Calculated properties

Q: What does GW (G₀W₀@r2SCAN) give for Ba2CdSeO6 (Fm-3m)?
A: The calculated minimum direct band gap is 1.826 eV.

Task: estimate the rMGGAC result for Al3As2Sb (P3m1).
Answer: calculated minimum direct band gap 1.430 eV

In experiments on unstrained GeO2 (rutile, P42/mnm), the band gap is 4.6 eV (single crystal, spectroscopic ellipsometry).
Q: What does DD-RSH-CAM give for β-cristobalite-type GeO2 (I-42d) (-1.2% uniaxial strain along [001])?
A: The calculated minimum direct band gap is 8.843 eV.

Task: estimate the r2SCAN+D3(BJ) result for ZrSb2O6F2 (P-3m1).
Answer: calculated minimum direct band gap 2.984 eV

Task: estimate the rev-vdW-DF2 result for RhBr3 (C2/m).
Answer: calculated minimum direct band gap 1.170 eV

In experiments on unstrained HfO2 (phase not stated), the smallest direct gap is 5.9 eV.
Task: estimate the HSE result for HfO2 (P42/nmc) (+3.6% shear strain between [001] and [110]).
Answer: calculated minimum direct band gap 6.449 eV, E_strain 1.019 meV/atom and τ_shear 0.823 GPa

Q: What does LDA give for CuIn4AlSe8 (P-42m)?
A: The calculated minimum direct band gap is 0.249 eV.

In experiments on unstrained Ag2CdGeS4 (orthorhombic, Pna2_1, Pna21), the band gap is 2.32 eV.
Q: What does B3LYP give for Ag2CdGeS4 (I-42m) (+2% strain along the [100] axis, no transverse cell relaxation)?
A: The calculated minimum direct band gap is 1.863 eV.

Q: What does HSE give for TaNbCo2Si2 (P-4m2) (-1.5% biaxial strain in the (001) plane) (remark: doubtful: the step to a band edge, which was taken from another method's bands, may not hold here)?
A: The calculated minimum direct band gap is 1.999 eV.

Task: estimate the GGA-PBEsol result for Cu2InGaS4 (I-4) (under +3.6% shear between [001] and [110]).
Answer: calculated minimum direct band gap 0.354 eV

Task: estimate the HSE result for Ca2SrCl6 (P-62m) (lattice parameters set to Ca2SrBr6 values).
Answer: calculated minimum direct band gap 5.529 eV

Q: What does GLLB-SC give for Ga2SiTe (I-42d) (-2% uniaxial strain along [001])?
A: The calculated minimum direct band gap is 1.460 eV.

Q: What does M06 give for Cu3VS2Te2 (Cmm2)?
A: The calculated minimum direct band gap is 2.389 eV.

Q: What does r2SCAN+D3(BJ)-ATM give for LiHg2BSe4 (I-4) ((001) in-plane biaxial strain of +1.5%)?
A: The calculated minimum direct band gap is 1.000 eV.

Experiment gives Lu2Si2O7 (C2/m) at ambient pressure an optical gap of 7.15 eV (10 K, exciton peak in synchrotron VUV luminescence excitation).
Task: estimate the PBE0-1/3 result for Lu2Si2O7 (C2/m) (at 16 GPa).
Answer: calculated minimum direct band gap 8.303 eV

Task: estimate the GLLB-SC result for CaSc2ZrO6 (R3) (under +1.2% shear between [11-20] and [0001]).
Answer: calculated minimum direct band gap 7.741 eV

Task: estimate the GFN1-xTB (tight binding) result for B3NP2 (Imm2).
Answer: calculated minimum direct band gap 2.409 eV

Task: estimate the GLLB-SC result for ScAsSe3 (P21/m).
Answer: calculated minimum direct band gap 1.392 eV

Q: What does HSE give for TlSbF6 (C2/m)?
A: The calculated minimum direct band gap is 5.544 eV.

Q: What does HSE give for CdZn3Se3Te (Cm) (+1.5% axial strain in the [001] direction)?
A: The calculated minimum direct band gap is 1.226 eV, the E_strain is 1.078 meV/atom and the uniaxial stress (tension positive) is 0.890 GPa.

Task: estimate the HSE03 result for AgYTe2 (R3m).
Answer: calculated minimum direct band gap 1.417 eV and orientationally averaged effective hole mass (harmonic average) 0.388 m0

Q: What does HSE give for Ga5AlN6 (P31m)?
A: The calculated minimum direct band gap is 3.592 eV.

Q: What does GGA-PBEsol give for Al2InGaN4 (Amm2)?
A: The calculated minimum direct band gap is 1.632 eV.

Q: What does GGA-PBEsol give for CaPtAs2O8 (C2/m)?
A: The calculated minimum direct band gap is 1.669 eV.

Task: estimate the HSE result for AgMg2GaSe4 (I-42m).
Answer: calculated minimum direct band gap 2.488 eV

Q: What does LDA give for CsI2 (C2/m) (under +4.5% shear between [010] and [100])?
A: The calculated minimum direct band gap is 1.498 eV.

Task: estimate the rVV10 result for Hf2GeS4Se2 (Cm).
Answer: calculated minimum direct band gap 0.406 eV

Q: What does r2SCAN0+SOC give for Cs2ZnCl2Br2 (I4/mmm)?
A: The calculated minimum direct band gap is 5.277 eV.

Experimentally, CaAl2S4 (Fddd) has an optical gap of 4.83 eV (at 13 K, by optical absorption, on a single crystal).
Q: What does DD-RSH-CAM give for CaAl2S4 (I422)?
A: The calculated minimum direct band gap is 5.473 eV.

Q: What does HSE give for Sn2HfSiO8 (Imm2)?
A: The calculated minimum direct band gap is 3.849 eV and the orientationally averaged effective hole mass (harmonic average) is 1.518 m0.

Task: estimate the DD-PBE0 result for ordered Sr0.5Ca0.5Te (R-3m).
Answer: calculated minimum direct band gap 3.487 eV

Q: What does HSE give for Cs3RbCu2P2 (Pm)?
A: The calculated minimum direct band gap is 1.683 eV.